r²SCAN predicts that hexagonal Nb2CoGa3 [P6_3/mmc] has a bulk elastic modulus of 173 GPa.
r²SCAN gives orthorhombic ThRu2P2 [Pnma] a bulk elastic modulus of 198 GPa.
r2SCAN+rVV10 gives TlSb [C2/m] a bulk elastic modulus of 26 GPa.
r2SCAN+rVV10 gives rhombohedral CdInAsS [R3m] a bulk elastic modulus of 61 GPa.
r2SCAN+rVV10 gives rhombohedral Gd3YO6 [R-3] a bulk elastic modulus of 146 GPa.
r²SCAN predicts that tetragonal MnRhAl2 [I4/mmm] has a bulk elastic modulus of 142 GPa.
r²SCAN predicts that CaGeO3 perovskite [Pnma] has a bulk elastic modulus of 199 GPa. Measurements on CaGeO3 (Pnma) find a bulk modulus of 194.6 GPa (ultrasonic interferometry with synchrotron X-rays).
PBEsol predicts that tetragonal YZrSn [P4/nmm] has a bulk elastic modulus of 80 GPa.